Simulation summary

Crystal  Symmetry  System  experimental value  Method  Remark  Calculated bandgap [eV]
cobalt iron arsenide (CoFeAs)  F-43m  -  -  WC  -  0.00
Zr2NiS4  Cm  -1.5% uniaxial strain along [010]  -  HSE  -  0.67
MnCoBi3  Cmmm  +5.4% shear strain between [001] and [010]  -  PBEsol+DMFT  -  0.00
rubidium zinc arsenide (RbZn4As3)  P4/mmm  ε_biax = +1% in the (001) plane, all other strains zero  unstrained RbZn4As3 (P4/mmm): band gap 0.58 eV (polycrystal, Arrhenius fit of intrinsic resistivity above 595 K)  HSE  -  0.53
C10Br8N2  P2_1/c  pressurized to 2 GPa  -  HSE06+D3(BJ)  -  3.27
In6TeSe2S3  P3m1  -  -  HSE06+D3  -  0.80
D8m pentatungsten trisilicide  -  (110) biaxial strain, ε = -0.8%  unstrained W5Si3 (I4/mcm): band gap 0 eV (a metal, no gap)  r²SCAN  -  0.00
intermetallic MnFe4Co2Pd  I4/mmm  -  -  GGA-PBEsol  -  0.00
intermetallic MoPd8  I4/mmm  (001) biaxial strain, ε = -1.5%  -  r2SCAN+SOC  -  0.00
Ti2Pt3S4Se6  P3m1  at 2 GPa  -  HSE06+D3(BJ)  -  0.00
strontium lanthanum zinc silicide (SrLaZn2Si2)  P-3m1  (0001) biaxial strain, ε = +2.25%  -  GGA-PBEsol  -  0.00
intermetallic Ti2Ru5  R-3m  -  -  HSE  -  0.00
SiSe2 (silicon diselenide)  Ibam  uniaxial ε_[100] = +1.5%, ε_⊥ = 0  unstrained SiSe2 (phase not stated): band gap 2.4 eV  HSE06+D3  -  3.00
Ti2S2TeSe  Pmc2_1  constrained to the Sn2S2TeSe lattice  -  vdW-DF-C09  doubtful: the gap is so narrow that the bands may be crossed or inverted  0.11
CaPdCu  Imma  -  -  GGA-PBEsol  -  0.00
platinum ruthenium nickel germanide (PtRu2NiGe4)  Pm  -  -  r2SCAN+rVV10  -  0.00